AgAlSe2 (R-3m)
functional: TM
volume: 22.5 Å³ per atom
measured: AgAlSe2 (I-42d): volume = 23.83 Å³/atom (diffraction)

CoTi<sub>2</sub>Se<sub>4</sub> (C2/m)
functional: PBEsol
volume: 17.2 Å³ per atom

hexagonal LaCl3 (P63/m)
functional: HSE06
volume: 26.9 Å³ per atom

PdAu6Al (Fmmm)
functional: PET-OMAD-S (machine-learned potential)
volume: 16.3 Å³ per atom

Hf<sub>3</sub>Zr<sub>2</sub>C<sub>2</sub>N<sub>3</sub> (I4mm)
functional: r2SCAN
volume: 12.1 Å³ per atom

BaO₃Pt (P6₃mc, No. 186)
functional: PBEsol
volume: 15.4 Å³ per atom

Ag2Te2S (C2/m)
functional: PBEsol
volume: 26.1 Å³ per atom

LuNbO<sub>4</sub> (I4<sub>1</sub>/amd)
functional: r2SCAN
volume: 14.1 Å³ per atom

ZnSe (Pmmn)
functional: r2SCAN
volume: 24.6 Å³ per atom
measured: ZnSe (F-43m): volume = 22.55 Å³/atom (diffraction)

RhNi<sub>4</sub> (I4/m)
functional: PET-OMat-S (machine-learned potential)
volume: 11.5 Å³ per atom

Pt₈CoAuZn₆ (No. 65)
functional: PBEsol
remark: doubtful: it relaxed to a cell whose proportions differ from the given one's by over 8%
volume: 14.2 Å³ per atom

BaNbRhO<sub>6</sub> (P312)
functional: SevenNet-0 (machine-learned potential)
volume: 15.9 Å³ per atom

Cs<sub>2</sub>PdTeSe (Pmc2<sub>1</sub>)
functional: HSE06
volume: 35.8 Å³ per atom

TaW3Al12 (Immm)
functional: r2SCAN
volume: 15.1 Å³ per atom

Ba<sub>3</sub>Mg<sub>3</sub>CdAu<sub>4</sub> (Cm)
functional: SevenNet-0 (machine-learned potential)
volume: 28.1 Å³ per atom

ZrTa<sub>2</sub>N (P4/nmm)
functional: HSE06
volume: 15.3 Å³ per atom

NbV2 (P63/mmc)
functional: PBEsol
volume: 14.7 Å³ per atom

ullmannite-type IrSbS
functional: HSE06
volume: 18.3 Å³ per atom
measured: IrSbS (Pca21): volume = 18.23 Å³/atom (diffraction)

Sr<sub>7</sub>PbO<sub>8</sub> (Fm-3m)
functional: rev-vdW-DF2
volume: 17.3 Å³ per atom

Mo<sub>2</sub>WPt<sub>12</sub> (I4/m)
functional: PBEsol
volume: 15.0 Å³ per atom

Ca<sub>6</sub>S<sub>5</sub> (C2/m)
functional: SOGGA
volume: 24.1 Å³ per atom

MoAs<sub>2</sub> (Cmc2<sub>1</sub>)
functional: r2SCAN
volume: 17.1 Å³ per atom
measured: MoAs2 (C2): volume = 16.77 Å³/atom (diffraction)

Sc<sub>4</sub>Au<sub>3</sub>In (C2/m)
functional: PET-OMAD-S (machine-learned potential)
volume: 19.5 Å³ per atom

SrTeO4 (P2/c)
functional: r2SCAN
volume: 14.6 Å³ per atom
measured: SrTeO4 (Pbcn): volume = 15.40 Å³/atom (295 K, diffraction)